DFT results

- GaCo3 (#225): BEEF-vdW volume 11.7 Å³ per atom
- MnMoWV (#129): GGA-PBEsol volume 13.6 Å³ per atom
- TaNbCo3Ni3 (Amm2): r2SCAN meta-GGA volume 12.0 Å³ per atom
- D03 Fe3Ge, +2% biaxial strain in the (110) plane: GGA-PBEsol volume 11.5 Å³ per atom [measured: unstrained Fe3Ge (P63/mmc): volume = 12.21 Å³/atom (diffraction)]